Simulation summary

## TaFe2Rh [I4/mmm], same cell size and shape as CrFe2Rh
DFT (r2SCAN) results
magnetic moment: 1.12 μB per atom

## FeSi2 [Fm-3m], (111)-plane biaxial strain: +1%
hybrid DFT (HSE06) results
volume: 12.6 Å³ per atom
measured: unstrained FeSi2 (P4/mmm): volume 12.88 Å³/atom (diffraction)

## Ni2AuCu [P4/mmm]
PET-OMat-S (machine-learned potential) results
volume: 12.8 Å³ per atom

## Cu10InSn [C2/m]
vdW-DF3-opt2 results
volume: 13.2 Å³ per atom

## Ga5B3Sb8 [R3m]
PET-MAD-S 1.6 (machine-learned potential) results
remark: without LO-TO splitting
highest zone-center phonon: 541 cm⁻¹

## RuCuAl [P4/nmm]
LDA (VWN) results
density of states within about 0.2 eV of the Fermi level: 0.747 states/eV per atom

## BaPb3Se4 [Cmmm], on the lattice of SrPb3Se4
DFT (PBEsol) results
remark: without LO-TO splitting
highest zone-center phonon: 159 cm⁻¹

## MgCd2ZnO4 [R3m], +5.4% shear strain between [0001] and [11-20]
hybrid DFT (HSE06) results
mean distance to the nearest neighbour: 2.041 Å
shortest distance from O to its first shell of neighbours: 1.946 Å
longest distance from O to its first shell of neighbours: 2.197 Å

## Pb2AlNbO6 [I4/m]
DFT (PBEsol) results
elastic constant C33: 284.4 GPa
elastic constant C44: 104.0 GPa
Poisson's ratio (Hill average): 0.285
longitudinal speed of sound in a polycrystal: 5.937 km/s
transverse speed of sound in a polycrystal: 3.254 km/s
elastic Debye temperature: 472.1 K

## NbW [Cmmm], under 7.5 GPa
DFT (r2SCAN) results
density of states within about 0.2 eV of the Fermi level: 0.601 states/eV per atom
mean Fermi velocity: 7.728 10⁵ m/s
Drude plasma energy (mean over directions): 8.319 eV
resistivity times mean free path, ρλ (mean over directions): 6.678 10⁻¹⁶ Ω m²

## BaMgLa2O5 [Immm]
MACE-MPA-0 (machine-learned potential) results
bulk modulus: 111 GPa

## CuC2NH2I [P-1]
PET-MAD-S 1.6+D3(BJ) (machine-learned potential) results
volume: 14.6 Å³ per atom

## Zr3RuCd2 [P4/mmm]
DFT (r2SCAN) results
volume: 20.2 Å³ per atom

## chalcopyrite CuGaTe2
DD-PBE0 results
theoretical band gap: 0.86 eV
measured: band gap 1.24 eV (at about 300 K)

## NaRhTe2 [R-3m]
PET-MAD-S 1.6 (machine-learned potential) results
shear modulus (Hill average): 19.98 GPa
Young's modulus (Hill average): 51.99 GPa
elastic constant C11: 97.93 GPa
elastic constant C12: 36.57 GPa
elastic constant C13: 26.89 GPa
elastic constant C33: 46.34 GPa

## Ti2SnN [P63/mmc]
DFT (r2SCAN) results
phonon-limited resistivity at 300 K: 27.7 μΩ cm

## Sr2SeH2 [I4/mmm]
MACE-MPA-0 (machine-learned potential) results
lowest optical phonon at the zone centre (negative if imaginary): 87.44 cm⁻¹

## LiZrRhPb [F-43m]
DFT (PBEsol) results
bulk modulus: 127 GPa

## HfCu5Al [P4/mmm]
hybrid DFT (HSE06) results
remark: doubtful: it includes the strain energy of another functional's geometry
formation energy: 0.12 eV per atom

## CuHg2GaTe2SeS [P1]
r²SCAN+SOC results
remark: doubtful: the gap is so narrow that the bands may be crossed or inverted
theoretical band gap: 0.03 eV

## ZrCu3S4 [I-42m]
DFT (r2SCAN) results
volume: 19.4 Å³ per atom

## AuPAs [P3m1]
SevenNet-l3i5 (machine-learned potential) results
formation energy: 0.11 eV per atom

## PdWP2 [P63/mmc]
DFT (PBEsol) results
remark: without LO-TO splitting
highest zone-center phonon: 391 cm⁻¹

## BaPbSSe [R3m]
DFT (PBEsol) results
long-wavelength refractive index (mean over directions): 2.868